Calculated properties

DFT (r2SCAN) predicts that Mn2AsSe (space group I41/amd, tetragonal) has an energy of formation of -0.6 eV/atom.
DFT (r2SCAN) predicts that PdO2 (space group P-3m1) has a volume of 12 Å³/atom.
r2SCAN+rVV10 gives AgMnF4 (space group P21/c, monoclinic) a spin polarisation of a current along its best direction of 0.0 %, a largest altermagnetic splitting of 0.00 eV, a mean altermagnetic splitting of 0.000 eV and a lead of the best altermagnetic order over the best other of -15.4 meV per magnetic atom.
hybrid DFT (HSE06) predicts that Li2ZnO2 (space group Pna21, orthorhombic) has a theoretical least direct gap of 3.92 eV.
r2SCAN+rVV10 gives La6Te2SI6 (space group P-31m) a theoretical band gap of 0.0 eV.
DFT (r2SCAN) predicts that LiWN2 (space group P63/mmc, hexagonal) has a largest atomic moment of 0.16 μB, a magnetisation of 0.15 T, a size of the spin polarisation at Fermi level of 51 % and a lead of parallel spins over the best other order of 8 meV per magnetic atom.
DFT (r2SCAN) gives ScCuSi (space group Pnma, orthorhombic) a shear modulus of 68 GPa and a Young's modulus of 172 GPa.
DFT (PBE) predicts that Mg2Hf7Os3Rh6 (space group P-3m1, trigonal) has a density of 13.52 g/cm³, an energy above competing phases of 24 meV/atom, a cohesive energy of 6.73 eV/atom and a states at Fermi level of 0.50 per eV per atom.
a fit to the RPA's screening (on r2SCAN's bands) gives Fr3AlCl6 (space group R-3c, rhombohedral) an inverse range of the screening of 1.22 Å⁻¹.
DFT (PBEsol) predicts that SrCo2P2 (space group I4/mmm, tetragonal) has a density of 5.59 g/cm³ and a states at Fermi level of 0.67 per eV per atom.
DFT (PBE) predicts that Zn2PtO4 (space group Imma) has a volume of 12 Å³/atom.
r2SCAN+rVV10 predicts that KNiAlF6 (space group P312, trigonal) (remark: the magnetic order is undecided) has a net moment of 0.2 μB/atom.
hybrid DFT (HSE06) gives Rb3TmS3 (space group C2/m, monoclinic) (remark: 4f levels left out) a theoretical least direct gap of 3.50 eV.
hybrid DFT (HSE06) gives Zn2NBr (space group Pna21, orthorhombic) a theoretical band gap of 3.3 eV. Experimentally, Zn2NBr (Pna21) has a band gap of 3.28 eV.
DFT (r2SCAN) predicts that GdPdAs (space group Pnma, orthorhombic) (remark: the magnetic order is undecided) has a net moment of 2.3 μB/atom.
r2SCAN+rVV10 predicts that TlLuTe2 (space group R-3m, rhombohedral) has a theoretical least direct gap of 1.78 eV.
HSEsol gives AgThNSe (space group P4/nmm, tetragonal) a net moment of 0.0 μB/atom.
DFT (r2SCAN) predicts that Zr2BeN (space group Cmcm, orthorhombic) has an energy of formation of -1.0 eV/atom.
r2SCAN+rVV10 predicts that LiBaBi (space group P63/mmc) has a density of 5.92 g/cm³, an energy above competing phases of -70 meV/atom and a cohesive energy of 3.17 eV/atom.
DFT (LDA) gives CrAs2O7 (space group P1, triclinic) a reflectance at 58.4 nm by TDDFT of 10.9 %, a reflectance at 30.4 nm by TDDFT of 0.59 %, a depth of absorption at 58.4 nm by TDDFT of 7.2 nm and a depth of absorption at 30.4 nm by TDDFT of 21.7 nm.
DFT (r2SCAN) predicts that LaPt2Si2 (space group P4/nmm, tetragonal) has a net moment of 0.0 μB/atom.
hybrid DFT (HSE06) predicts that Si5O7(BO3)2 (space group P-6) has a theoretical band gap of 7.5 eV.
r2SCAN+rVV10 predicts that BaAl3Ge (space group I4mm, tetragonal) has a volume of 23 Å³/atom.
DFT (r2SCAN) gives MgAu4Sn5 (space group Cm, monoclinic) a density of 9.92 g/cm³, a cohesive energy of 3.37 eV/atom and a states at Fermi level of 0.333 per eV per atom.
DFT (r2SCAN) gives NaSr2MnH6 (space group Fm-3m) a density of 3.80 g/cm³ and a cohesive energy of 2.62 eV/atom.
DFT (r2SCAN) gives Pd2B (space group I41/amd, tetragonal) a density of 9.39 g/cm³, an energy above competing phases of 158 meV/atom, a cohesive energy of 4.92 eV/atom and a states at Fermi level of 0.31 per eV per atom. In experiments on Pd2B (orthorhombic, Pnnm), the density is 9.93 g/cm³ (theoretical density from lattice).
DFT (r2SCAN) gives Ca2Pd2Ge (space group Fdd2, orthorhombic) a volume of 21 Å³/atom.
r2SCAN+U gives MgMn(BO3)2 (space group R-3, rhombohedral) a volume of 9 Å³/atom.
r2SCAN+rVV10 predicts that RbNaS (space group P4/nmm, tetragonal) has a volume of 27 Å³/atom. When it is measured, the volume is 27.78 Å³/atom (diffraction).
DFT (PBE) predicts that ZrSi3C4 (space group P3m1, trigonal) has a net moment of 0.0 μB/atom.
DFT (r2SCAN) gives CuInF6 (space group P312, trigonal) a volume of 12 Å³/atom.
r2SCAN+rVV10 gives BaNiF6 (barium hexafluoronickelate(IV)) (space group R-3, rhombohedral) an energy of formation of -2.8 eV/atom.